Relaxed structures from a DFT study of W on Zn's site in ZnTe (F-43m)

They can include metastable forms and reference structures, such as a clean host or a free molecule. Learned potentials proposed many of the starting structures, and made any amorphous part.

A periodic cell (Te27WZn26, net moment 2 μB), relaxed in DD-RSH-CAM:
54
Lattice="9.1221 0 -9.1221 0 9.1221 -9.1221 9.1221 9.1221 0" pbc="T T T"
Te 16.803 16.769 -16.791
Te 13.701 13.707 -16.721
Te 10.763 10.644 -16.586
Zn 9.114 12.179 -15.165
Zn 15.232 18.211 -15.231
Te 10.641 7.577 -13.655
Te 7.593 10.627 -13.685
Te 13.685 10.674 -13.681
Te 10.646 13.705 -13.669
Te 16.722 13.701 -13.692
Te 13.683 16.74 -13.682
Zn 6.077 6.095 -12.162
Zn 9.122 9.13 -12.158
Zn 6.075 12.153 -12.163
Zn 12.154 12.174 -12.152
Zn 12.13 18.211 -12.136
Te 16.625 10.612 -10.759
Te 10.629 4.524 -10.621
Te 7.602 7.6 -10.639
Te 13.668 7.58 -10.637
Te 4.55 10.626 -10.648
Te 10.641 10.641 -10.638
Te 7.595 13.672 -10.65
Te 13.669 13.701 -10.64
Te 10.558 16.769 -10.578
W 9.137 0.214 -9.107
Zn 9.123 6.085 -9.12
Zn 6.08 9.129 -9.122
Zn 12.165 9.129 -9.12
Zn 3.073 12.167 -9.11
Zn 9.121 12.174 -9.121
Zn 15.184 12.154 -9.14
Zn 6.111 15.225 -9.121
Zn 12.131 15.224 -9.126
Te 7.612 4.523 -7.625
Te 4.573 7.578 -7.611
Te 10.641 7.6 -7.603
Te 7.602 10.641 -7.605
Te 13.69 10.63 -7.598
Te 10.644 13.675 -7.597
Zn 6.088 6.047 -6.105
Zn 0.007 6.099 -6.094
Zn 12.168 6.097 -6.078
Zn 9.121 9.129 -6.082
Zn 6.092 12.175 -6.088
Zn 12.167 12.156 -6.081
Zn 3.115 9.052 -6.002
Te 4.559 4.55 -4.562
Te 7.598 7.576 -4.592
Te 10.648 10.63 -4.56
Zn 6.013 9.056 -3.115
Zn 9.124 12.169 -3.066
Zn 3.031 6.049 -3.019
Zn 9.112 6.098 -3.028

A periodic cell (Te27WZn26, net moment 4 μB), relaxed in DD-RSH-CAM:
54
Lattice="9.1221 0 -9.1221 0 9.1221 -9.1221 9.1221 9.1221 0" pbc="T T T"
Zn 12.192 12.191 -18.226
Te 16.773 16.687 -16.755
Te 13.705 13.71 -16.716
Te 10.745 10.708 -16.607
Zn 9.127 12.199 -15.167
Zn 15.236 18.234 -15.231
Te 10.649 7.583 -13.666
Te 7.609 10.629 -13.691
Te 13.685 10.656 -13.68
Te 10.651 13.709 -13.663
Te 16.718 13.708 -13.698
Te 13.683 16.751 -13.682
Zn 6.078 6.095 -12.163
Zn 9.127 9.123 -12.159
Zn 6.071 12.139 -12.166
Zn 12.16 12.17 -12.158
Zn 18.24 12.195 -12.193
Zn 12.13 18.234 -12.133
Te 16.629 10.699 -10.753
Te 7.59 13.661 -10.653
Te 10.635 4.533 -10.63
Te 7.603 7.598 -10.639
Te 13.678 7.585 -10.645
Te 4.545 10.628 -10.631
Te 10.643 10.64 -10.641
Te 13.663 13.707 -10.646
Te 10.593 16.687 -10.608
W 9.129 0.154 -9.115
Zn 3.029 6.082 -9.103
Zn 9.123 6.079 -9.121
Zn 6.079 9.122 -9.117
Zn 12.165 9.121 -9.126
Zn 9.121 12.168 -9.122
Zn 15.179 12.185 -9.14
Te 7.607 4.532 -7.615
Te 4.564 7.585 -7.599
Te 10.64 7.597 -7.604
Te 7.599 10.64 -7.603
Te 13.698 10.626 -7.614
Te 10.651 13.659 -7.592
Zn 0.027 6.077 -6.077
Zn 6.088 6.051 -6.101
Zn 12.167 6.096 -6.078
Zn 9.116 9.122 -6.083
Zn 12.172 12.138 -6.077
Zn 6.087 12.17 -6.082
Zn 3.08 9.087 -6.035
Te 4.559 4.543 -4.562
Te 7.592 7.582 -4.579
Te 10.632 10.629 -4.554
Zn 6.046 9.085 -3.081
Zn 3.033 6.052 -3.022
Zn 9.095 6.079 -3.042
Zn 6.094 6.085 -0.016

A periodic cell (Te27WZn26, charge -2, net moment 2 μB), relaxed in DD-RSH-CAM:
54
Lattice="9.1221 0 -9.1221 0 9.1221 -9.1221 9.1221 9.1221 0" pbc="T T T"
Zn 12.118 12.129 -18.139
Te 10.5 10.532 -16.875
Te 16.871 16.905 -16.9
Te 13.726 13.723 -16.752
Zn 12.099 9.238 -15.274
Zn 9.234 12.129 -15.257
Zn 15.224 12.225 -15.192
Zn 12.195 15.202 -15.175
Te 7.631 10.581 -13.762
Te 10.69 7.577 -13.714
Te 13.676 10.699 -13.694
Te 16.759 13.749 -13.691
Te 13.686 16.772 -13.684
Te 10.615 13.725 -13.645
Zn 6.083 6.123 -12.165
Zn 9.158 9.107 -12.202
Zn 6.064 11.974 -12.19
Zn 9.099 3.088 -12.091
Zn 15.289 9.458 -12.082
Zn 12.175 12.226 -12.149
Zn 9.105 15.121 -11.949
Te 10.725 10.572 -10.657
Te 10.716 4.619 -10.624
Te 7.624 7.622 -10.626
Te 13.818 7.675 -10.599
Te 4.494 10.582 -10.619
Te 7.626 13.343 -10.626
Te 13.676 13.75 -10.613
Te 10.472 16.917 -10.493
Te 16.973 10.666 -10.397
Zn 6.153 3.087 -9.155
Zn 12.033 15.281 -9.163
Zn 9.153 6.098 -9.097
Zn 6.05 9.108 -9.091
Zn 12.26 9.121 -9.079
Zn 9.182 11.978 -9.066
Zn 6.294 15.113 -9.15
Te 4.535 7.577 -7.562
Te 10.679 7.624 -7.57
Te 13.71 10.718 -7.594
Te 10.629 13.641 -7.62
Te 7.626 4.616 -7.539
Te 7.594 10.57 -7.52
Zn 15.233 9.066 -6.209
Zn 9.088 15.279 -6.212
Zn 3.071 3.102 -6.056
Zn 6.125 6.149 -5.981
Zn 9.172 9.117 -5.984
Te 4.625 4.548 -4.503
Te 10.656 10.718 -4.538
Te 7.644 7.671 -4.433
Zn 3.153 6.154 -3
Zn 12.043 9.069 -3.012
W 7.665 7.842 -1.462

A periodic cell (Te27WZn26, charge -1, net moment 3 μB), relaxed in DD-RSH-CAM:
54
Lattice="9.1221 0 -9.1221 0 9.1221 -9.1221 9.1221 9.1221 0" pbc="T T T"
Zn 12.17 12.175 -18.226
Te 16.83 16.675 -16.813
Te 13.678 13.694 -16.704
Te 10.698 10.711 -16.632
Zn 15.278 18.13 -15.271
Zn 12.16 9.114 -15.189
Zn 15.189 12.165 -15.189
Zn 12.171 15.224 -15.179
Te 10.633 7.579 -13.681
Te 7.582 10.613 -13.707
Te 13.675 10.633 -13.677
Te 10.651 13.693 -13.669
Te 16.701 13.697 -13.68
Te 13.674 16.768 -13.672
Zn 9.121 3.07 -12.18
Zn 9.117 9.126 -12.174
Zn 6.057 12.112 -12.168
Zn 12.164 12.161 -12.16
Zn 15.181 15.225 -12.164
Zn 12.16 6.085 -12.146
Zn 9.12 15.179 -12.133
Zn 12.071 18.135 -12.074
Te 16.65 10.712 -10.725
Te 7.576 13.632 -10.653
Te 10.637 4.558 -10.63
Te 7.593 7.607 -10.635
Te 13.694 7.58 -10.625
Te 4.516 10.613 -10.643
Te 10.641 10.627 -10.638
Te 13.671 13.692 -10.644
Te 10.521 16.677 -10.533
W 9.108 0.16 -9.118
Zn 9.117 6.089 -9.113
Zn 6.053 9.127 -9.113
Zn 12.179 9.125 -9.113
Zn 9.115 12.159 -9.113
Zn 15.184 12.174 -9.12
Zn 6.108 15.182 -9.099
Zn 12.122 15.181 -9.126
Te 7.593 4.557 -7.599
Te 4.537 7.579 -7.604
Te 10.637 7.606 -7.591
Te 7.588 10.629 -7.59
Te 13.714 10.613 -7.585
Te 10.653 13.63 -7.574
Zn 6.073 6.084 -6.079
Zn 9.114 9.127 -6.054
Zn 12.174 12.112 -6.058
Zn 9.115 15.18 -6.091
Zn 9.109 3.067 -6.047
Te 4.553 4.544 -4.553
Te 7.6 7.578 -4.547
Te 10.643 10.615 -4.521
Zn 6.07 9.111 -3.043

A periodic cell (Te27WZn26, charge -1, net moment 5 μB), relaxed in DD-RSH-CAM:
54
Lattice="9.1221 0 -9.1221 0 9.1221 -9.1221 9.1221 9.1221 0" pbc="T T T"
Zn 12.158 12.167 -18.213
Te 13.68 13.686 -16.713
Te 16.713 16.678 -16.707
Te 10.703 10.695 -16.642
Zn 12.162 9.127 -15.187
Zn 9.132 12.169 -15.187
Zn 15.19 12.17 -15.188
Zn 12.162 15.202 -15.188
Zn 15.222 18.2 -15.215
Te 10.638 7.582 -13.682
Te 7.596 10.625 -13.689
Te 13.674 10.643 -13.677
Te 10.638 13.686 -13.669
Te 16.712 13.689 -13.681
Te 13.675 16.721 -13.673
Zn 9.121 9.117 -12.167
Zn 15.189 9.126 -12.165
Zn 6.067 12.129 -12.156
Zn 12.163 12.169 -12.161
Zn 18.222 12.173 -12.163
Zn 15.192 15.204 -12.157
Zn 12.156 6.078 -12.146
Zn 9.122 15.195 -12.139
Zn 12.129 18.201 -12.131
Te 16.644 10.7 -10.715
Te 10.635 4.547 -10.633
Te 7.594 7.598 -10.633
Te 13.69 7.583 -10.634
Te 4.533 10.624 -10.632
Te 10.642 10.628 -10.638
Te 7.587 13.653 -10.641
Te 13.669 13.688 -10.636
Te 10.635 16.679 -10.642
W 9.108 0.078 -9.117
Zn 9.116 6.077 -9.112
Zn 6.058 9.117 -9.109
Zn 12.173 9.117 -9.116
Zn 9.116 12.155 -9.113
Zn 15.193 12.168 -9.133
Zn 6.095 15.195 -9.101
Zn 12.135 15.196 -9.124
Te 7.595 4.546 -7.596
Te 4.54 7.582 -7.594
Te 10.636 7.597 -7.593
Te 7.588 10.628 -7.589
Te 13.697 10.624 -7.595
Te 10.643 13.652 -7.586
Zn 6.077 6.077 -6.079
Zn 9.111 9.118 -6.059
Zn 12.165 12.128 -6.068
Zn 9.111 15.195 -6.088
Te 4.554 4.543 -4.553
Te 7.593 7.582 -4.546
Te 10.633 10.626 -4.538

A periodic cell (Te27WZn26, charge +1, net moment 1 μB), relaxed in DD-RSH-CAM:
54
Lattice="9.1221 0 -9.1221 0 9.1221 -9.1221 9.1221 9.1221 0" pbc="T T T"
Te 10.619 10.629 -16.734
Te 13.674 13.672 -16.718
Te 16.706 16.705 -16.716
Te 10.644 7.61 -13.67
Te 7.609 10.637 -13.667
Te 13.681 10.664 -13.683
Te 10.654 13.678 -13.682
Te 16.714 13.678 -13.683
Te 13.683 16.717 -13.683
Zn 6.09 6.093 -12.149
Zn 9.125 9.127 -12.144
Zn 12.155 12.161 -12.146
Te 10.644 4.577 -10.638
Te 7.602 7.603 -10.639
Te 13.675 7.608 -10.642
Te 4.572 10.64 -10.638
Te 10.642 10.639 -10.636
Te 16.745 10.634 -10.638
Te 7.605 13.672 -10.639
Te 13.692 13.673 -10.644
Te 10.653 16.717 -10.643
Zn 6.075 3.058 -9.091
Zn 3.072 6.061 -9.091
Zn 9.122 6.1 -9.12
Zn 6.091 9.127 -9.12
Zn 12.154 9.127 -9.119
Zn 9.123 12.156 -9.12
W 9.112 18.2 -9.12
Te 7.601 4.576 -7.603
Te 4.57 7.606 -7.601
Te 10.642 7.603 -7.603
Te 7.602 10.639 -7.605
Te 13.673 10.64 -7.606
Te 10.64 13.672 -7.606
Zn 3.045 3.049 -6.077
Zn 9.078 3.077 -6.051
Zn 6.074 6.085 -6.074
Zn 12.155 6.093 -6.091
Zn 3.068 9.099 -6.054
Zn 9.12 9.126 -6.096
Zn 6.091 12.16 -6.094
Zn 6.054 0.051 -6.049
Zn 0.048 6.057 -6.044
Te 4.56 4.558 -4.561
Te 7.602 7.607 -4.571
Te 10.636 10.636 -4.576
Zn 3.069 0.049 -3.068
Zn 0.05 3.079 -3.07
Zn 9.084 6.06 -3.072
Zn 6.055 9.1 -3.069
Zn 6.079 3.05 -3.043
Zn 3.05 6.086 -3.044
Zn 3.051 3.057 -0.029
Zn 6.047 6.054 -0.032

A periodic cell (Te27WZn26, charge +1, net moment 3 μB), relaxed in DD-RSH-CAM:
54
Lattice="9.1221 0 -9.1221 0 9.1221 -9.1221 9.1221 9.1221 0" pbc="T T T"
Te 16.731 16.735 -16.75
Te 13.683 13.684 -16.721
Te 10.738 10.623 -16.612
Te 10.638 7.596 -13.663
Te 7.604 10.637 -13.671
Te 13.684 10.673 -13.682
Te 10.648 13.687 -13.676
Te 16.722 13.684 -13.685
Te 13.683 16.718 -13.682
Zn 6.091 6.09 -12.153
Zn 9.125 9.129 -12.146
Zn 12.153 12.165 -12.147
Te 16.648 10.576 -10.727
Te 10.627 4.548 -10.629
Te 7.602 7.602 -10.641
Te 13.664 7.596 -10.642
Te 4.564 10.636 -10.637
Te 10.641 10.643 -10.636
Te 7.602 13.678 -10.641
Te 13.685 13.682 -10.639
Te 10.611 16.735 -10.64
W 9.14 0.096 -9.105
Zn 6.074 3.046 -9.1
Zn 3.057 6.08 -9.094
Zn 9.123 6.099 -9.12
Zn 6.094 9.128 -9.12
Zn 12.155 9.127 -9.121
Zn 9.123 12.165 -9.12
Te 7.615 4.548 -7.615
Te 4.575 7.598 -7.607
Te 10.643 7.603 -7.602
Te 7.605 10.643 -7.605
Te 13.679 10.638 -7.605
Te 10.64 13.684 -7.605
Zn 6.065 0.04 -6.06
Zn 3.046 3.054 -6.083
Zn 0.03 6.079 -6.061
Zn 6.082 6.07 -6.088
Zn 12.155 6.091 -6.089
Zn 9.121 9.128 -6.093
Zn 6.094 12.165 -6.093
Zn 9.093 3.068 -6.046
Zn 3.118 9.058 -6
Te 4.561 4.559 -4.56
Te 7.601 7.594 -4.585
Te 10.641 10.64 -4.573
Zn 3.059 0.041 -3.059
Zn 0.026 3.055 -3.06
Zn 9.085 6.069 -3.068
Zn 6.005 9.059 -3.119
Zn 6.078 3.05 -3.038
Zn 3.038 6.071 -3.035
Zn 3.061 3.057 -0.024
Zn 6.055 6.069 -0.033

A periodic cell (Te27WZn26, net moment 4 μB), relaxed in DD-RSH-CAM:
54
Lattice="9.1221 0 -9.1221 0 9.1221 -9.1221 9.1221 9.1221 0" pbc="T T T"
Te 10.71 10.704 -16.665
Te 13.671 13.689 -16.716
Te 16.726 16.611 -16.711
Zn 12.172 9.123 -15.18
Zn 15.194 12.169 -15.209
Zn 15.215 18.236 -15.219
Te 10.635 7.608 -13.675
Te 7.599 10.639 -13.695
Te 13.677 10.654 -13.684
Te 10.647 13.695 -13.676
Te 16.695 13.688 -13.682
Te 13.664 16.742 -13.676
Zn 6.069 6.095 -12.159
Zn 12.162 6.095 -12.165
Zn 9.114 9.134 -12.157
Zn 12.16 12.171 -12.162
Te 10.635 4.571 -10.651
Te 16.692 10.688 -10.743
Te 7.584 13.674 -10.658
Te 7.59 7.606 -10.641
Te 13.682 7.61 -10.647
Te 4.546 10.647 -10.649
Te 10.634 10.649 -10.642
Te 13.665 13.695 -10.646
Te 10.581 16.709 -10.641
Zn 15.206 12.175 -9.152
W 9.079 0.058 -9.079
Zn 12.169 3.08 -9.137
Zn 9.116 6.092 -9.127
Zn 6.068 9.136 -9.125
Zn 12.158 9.132 -9.127
Zn 9.112 12.176 -9.127
Zn 12.142 15.221 -9.133
Te 7.597 4.554 -7.619
Te 4.541 7.607 -7.615
Te 10.635 7.605 -7.607
Te 7.591 10.648 -7.611
Te 13.704 10.632 -7.625
Te 10.641 13.681 -7.609
Zn 9.112 3.079 -6.065
Zn 6.065 6.083 -6.113
Zn 12.155 6.097 -6.085
Zn 9.112 9.134 -6.091
Zn 12.178 12.172 -6.112
Zn 0.022 6.051 -6.039
Te 4.552 4.566 -4.574
Te 7.583 7.597 -4.591
Te 10.639 10.655 -4.589
Zn 6.068 3.045 -3.057
Zn 0.015 3.084 -3.079
Zn 9.085 6.077 -3.071
Zn 6.063 9.118 -3.072
Zn 12.127 9.147 -3.036
Zn 6.049 6.064 -0.023

A periodic cell (Te27WZn26, charge -1, atomic moments summing to 0.9 μB), relaxed in r2SCAN+rVV10:
54
Lattice="9.1221 0 -9.1221 0 9.1221 -9.1221 9.1221 9.1221 0" pbc="T T T"
Zn 12.089 12.123 -18.154
Zn 15.188 15.237 -18.116
Te 10.512 10.53 -16.847
Te 16.836 16.837 -16.838
Te 13.672 13.671 -16.702
Zn 12.1 9.251 -15.258
Zn 9.196 12.123 -15.263
Zn 18.212 15.247 -15.259
Zn 15.216 12.192 -15.168
Zn 12.185 15.247 -15.177
Te 10.649 7.62 -13.705
Te 13.706 10.639 -13.656
Te 7.615 10.668 -13.678
Te 10.65 13.675 -13.691
Te 16.758 13.684 -13.664
Te 13.708 16.752 -13.664
Zn 6.094 6.087 -12.155
Zn 12.165 6.125 -12.153
Zn 9.136 9.143 -12.173
Zn 9.247 15.244 -12.174
Zn 2.998 9.121 -12.117
Zn 15.289 9.303 -12.071
Zn 18.224 12.114 -12.106
Zn 6.106 12.209 -12.125
Zn 12.193 12.201 -12.148
Te 10.659 4.566 -10.636
Te 7.609 7.617 -10.635
Te 13.707 7.65 -10.607
Te 4.558 10.667 -10.622
Te 10.658 10.654 -10.634
Te 7.645 13.716 -10.584
Te 13.711 13.685 -10.612
Te 10.541 16.842 -10.531
Te 16.948 10.534 -10.422
Zn 12.113 15.245 -9.153
Zn 9.12 6.085 -9.121
Zn 6.07 9.146 -9.106
Zn 12.176 9.165 -9.079
Zn 15.258 12.111 -9.14
Zn 9.171 12.187 -9.078
Te 7.607 4.57 -7.581
Te 4.54 7.626 -7.595
Te 10.649 7.605 -7.595
Te 7.616 10.653 -7.591
Te 13.692 10.67 -7.575
Te 10.675 13.696 -7.573
Zn 6.089 6.133 -6.071
Zn 15.25 9.12 -6.13
Zn 9.171 9.172 -6.066
Zn 3.078 3.089 -6.042
Te 4.594 4.601 -4.526
Te 7.633 7.668 -4.546
Te 10.674 10.673 -4.548
W 7.687 7.673 -1.451
